Computed values

* CaLi₉Co₂ (space group P6/mmm): PBEsol lattice constant a 9.133 Å, cell parameter along the c axis 2.856 Å, crystallographic density Dx 1.774 g/cm3, average nearest-neighbor distance ⟨dNN⟩ 2.624 Å
* Rb3Cl2Br (space group P-6m2): PET-MAD-S 1.6 (machine-learned potential) B0 15 GPa
* ordered Mg₀.₅Zn₀.₅O (space group P3m1), P3m1 order with 50% unlike pairs: HSE06@PBE computed band gap 3.47 eV [experiment: Mg0.5Zn0.5O (alloy): band gap = 4.5 eV (film, metastable solid solution)]
* TiMoS₃Se (space group P3m1): PBE+D3(BJ) (remark: doubtful) mean density of states in a window of roughly ±0.2 eV centred on EF 0.267 states/eV per atom
* BaSrMn₂O₆ (space group Fm-3m): PBEsol (remark: not the ground state) crystallographic density Dx 6.345 g/cm3, average nearest-neighbor distance ⟨dNN⟩ 2.076 Å, lattice constant a 7.669 Å, Mn-site bond length averaged over the 6 nearest neighbours 1.917 Å
* ordered CdS₀.₅Se₀.₅ (space group P-6m2), -1.2% biaxial strain in the (0001) plane: PBEsol+D3(BJ) average volume per atom 20.5 Å^3/atom
* LiNbO3-type ZnGeO₃ (space group R3c), -2% biaxial strain in the (10-10) plane: LDA average volume per atom 9.0 Å^3/atom
* Cu₂ZnSnSe₄ (space group I-42m), at 8 GPa: r2SCAN computed band gap 0.18 eV [experiment: Cu2ZnSnSe4 (I-4) at ambient pressure: band gap = 1.0 eV]
* SiC (space group P6₃/mmc): GFN1-xTB (tight binding) energy relative to the P63mc phase 853.8 meV/atom
* anti-K2NiF4-type Sr₄Sb₂O: MACE-MPA-0 (machine-learned potential) shear modulus (VRH average) 26.60 GPa, Young's modulus (Voigt–Reuss–Hill average) 65.66 GPa, stiffness matrix element C11 81.15 GPa, stiffness matrix element C12 19.93 GPa, stiffness matrix element C13 22.47 GPa, stiffness matrix element C33 78.48 GPa
* In₂Hf₂O₇ (space group C2/m), at 6 GPa: HSE06@PBE computed band gap 1.76 eV
* LaScTa2O8 (space group Cm), +2% uniaxial strain along [100], other dimensions held: PBEsol computed band gap 3.37 eV
* CaTi₂Pb₂ (space group P4/nmm): SevenNet-0 (machine-learned potential) average volume per atom 26.5 Å^3/atom
* ordered Ga₀.₂Al₀.₈P (space group Imm2), at 1.5 GPa: PBEsol computed band gap 1.41 eV
* CaF2-type CoSi₂: SCAN softest optical mode frequency at q = 0 (negative if unstable) 324.0 cm-1
* PbSi7C8 (space group P3m1): LDA B0 206 GPa